* C$_{6}$Al$_{2}$Cl$_{10}$N$_{2}$S$_{4}$ (space group P-1, triclinic): r2SCAN+D3(BJ) formation energy -0.65 eV per atom
* Rh$_{3}$Pt$_{4}$ (space group Immm, orthorhombic), -1.2% uniaxial strain along [001]: r2SCAN volume 14.6 Å³ per atom
* alpha-Fe2O3 (space group R-3c), at 10 GPa: rigid-ion Morse (force field) volume 9.1 Å³ per atom [measured: Fe2O3 (R-3c) at ambient pressure: volume 10.06 Å³/atom (diffraction)]
* AuCu$_{2}$Al (space group P4/mmm, tetragonal): r2SCAN volume 13.7 Å³ per atom
* RbVBr$_{6}$ (space group F-43m, cubic): HSEsol onset of strong absorption (10 per μm) 1.732 eV, reflectance at 589 nm 45.52 %, refractive index at 589 nm 2.314, extinction coefficient at 589 nm 2.451, refractive index at 193 nm 0.911, extinction coefficient at 193 nm 0.851
* SrGaTaS$_{5}$ (space group C2/c, monoclinic): LAK (remark: doubtful: it includes the strain energy of another functional's geometry) formation energy -1.37 eV per atom
* γ-Nb$_{4}$N$_{3}$, +1.5% uniaxial strain along [110]: r2SCAN lattice constant a 4.415 Å, lattice constant c 8.596 Å, density 8.201 g/cm³, mean distance to the nearest neighbour 2.175 Å, shortest distance from Nb to its first shell of neighbours 2.149 Å, longest distance from Nb to its first shell of neighbours 2.232 Å [measured: unstrained Nb4N3 (γ, I4/mmm): a = 4.386, c = 8.683 Å; unstrained NbN0.75 (alloy, γ, I4/mmm): density 8.32 g/cm³ (pycnometric)]
* ordered Ge$_{1.5}$Si$_{1.5}$C (space group Pmm2, orthorhombic), -3.6% uniaxial strain along [001], other dimensions held: HSE06 theoretical smallest direct gap 0.443 eV
* Pb3HgSe2Te2 (space group R-3m): r2SCAN density 8.429 g/cm³, mean distance to the nearest neighbour 3.092 Å, lattice constant a 4.436 Å, lattice constant c 42.84 Å, mean distance from the Hg site to its 6 nearest neighbours 2.971 Å
* MgZn2O3 (space group P-3m1), +0.8% biaxial strain in the (0001) plane: MACE-MPA-0 (machine-learned potential) energy relative to the unstrained cell 1.330 meV/atom, mean in-plane stress, positive in tension 2.619 GPa
* BaScAgSe$_{3}$ (space group P2$_{1}$/m, monoclinic), -0.8% biaxial strain in the (001) plane: PET-OMat-S (machine-learned potential) volume 26.3 Å³ per atom
* CsNaPo (space group P4/nmm): HSE06 onset of strong absorption (10 per μm) 3.230 eV, reflectance at 589 nm 16.98 %, refractive index at 589 nm 2.401, extinction coefficient at 589 nm 0.010, refractive index at 193 nm 1.145, extinction coefficient at 193 nm 1.384
* SrAu$_{2}$Se$_{2}$ (space group C2/c, monoclinic): PBEsol (remark: doubtful) mean electronic relative permittivity 12.28, long-wavelength refractive index (mean over directions) 3.504
* Ba$_{2}$SrY$_{3}$Ag$_{3}$Al$_{3}$ (space group Imm2, orthorhombic): BLYP (remark: doubtful: it includes the strain energy of another functional's geometry) formation energy -0.26 eV per atom
* BaSr2CaS4 (space group Cmmm): MS0 volume 28.0 Å³ per atom
* Ba$_{2}$TcO$_{4}$ (space group I4/mmm, tetragonal): MACE-MPA-0 (machine-learned potential) formation energy -2.33 eV per atom
* Hg2Zn5S7 (space group I-4m2): HSE06 elastic constant C33 96.10 GPa, elastic constant C44 38.55 GPa, Poisson's ratio (Hill average) 0.323, longitudinal speed of sound in a polycrystal 4.534 km/s, transverse speed of sound in a polycrystal 2.321 km/s, elastic Debye temperature 278.2 K
* orthorhombic SrSnO$_{3}$ (space group Pnma, orthorhombic), +1.8% shear strain between [001] and [010]: LDA hole mass (harmonic mean over directions) 1.899 m_e
* Bi2O6RuSc (space group P4/mmm): MACE-MPA-0 (machine-learned potential) lowest optical phonon at the zone centre (negative if imaginary) -250.6 cm⁻¹
* VTi$_{2}$Si$_{3}$C$_{6}$ (space group P3m1, trigonal), -1% uniaxial strain along [11-20]: r2SCAN lattice constant a 3.164 Å, lattice constant c 15.88 Å, density 3.678 g/cm³, mean distance to the nearest neighbour 1.918 Å, shortest distance from Si to its first shell of neighbours 1.885 Å, longest distance from Si to its first shell of neighbours 1.922 Å
* Ir$_{7}$Sn (space group Fm-3m, cubic), on the lattice of Pt7Sn: PBEsol density of states within about 0.2 eV of the Fermi level 0.898 states/eV per atom, shear modulus (Hill average) 145.0 GPa, Young's modulus (Hill average) 363.6 GPa, elastic constant C11 408.6 GPa, elastic constant C12 165.6 GPa, elastic constant C44 163.1 GPa
* ordered Si$_{0.3}$Ge$_{0.7}$ (space group I-4m2, tetragonal): PBEsol volume 21.9 Å³ per atom
* Ti$_{5}$MoRh$_{4}$ (space group P4/mmm, tetragonal): r2SCAN bulk modulus 199 GPa
* Hf$_{2}$PdAs$_{4}$ (space group P-4m2, tetragonal): HSE06 theoretical band gap 0.00 eV
* NaUS$_{4}$ (space group R-3m, rhombohedral): r2SCAN volume 23.1 Å³ per atom
* CuAgBiF8 (space group Cm), -2.25% uniaxial strain along [100], other dimensions held: HSE06 net magnetic moment 0.09 μB per atom
* Zr$_{4}$S$_{6}$SeTe (space group P3m1, trigonal), on the lattice of Pt4S6SeTe: HSE06 theoretical band gap 0.00 eV
* VSe (space group Cmcm, orthorhombic), +3% uniaxial strain along [010], other dimensions held: HSE06 net magnetic moment 0.00 μB per atom
* TaW$_{2}$Mo$_{3}$ (space group I4/mmm, tetragonal): r2SCAN density of states within about 0.4 eV of the Fermi level 0.431 states/eV per atom
* Sr$_{4}$Zn (space group I4/mmm, tetragonal), +2.4% biaxial strain in the (100) plane: LDA density of states within about 0.2 eV of the Fermi level 0.776 states/eV per atom, energy relative to the unstrained cell 7.543 meV/atom, mean in-plane stress, positive in tension 1.349 GPa
* ordered In$_{0.5}$Ga$_{0.5}$Te (space group I4cm, tetragonal): LDA (remark: doubtful: it includes the strain energy of another functional's geometry) formation energy -0.26 eV per atom
* VAu$_{4}$ (space group C2/m, monoclinic), +2.4% shear strain between [010] and [100]: HSE06 (remark: doubtful: the result may have an error that comes from the set-up or the analysis) largest spin moment on one atom 2.558 μB [measured: unstrained VAu4 (I4/m): ordered moment 1 μB (for V, pulsed-field magnetization)]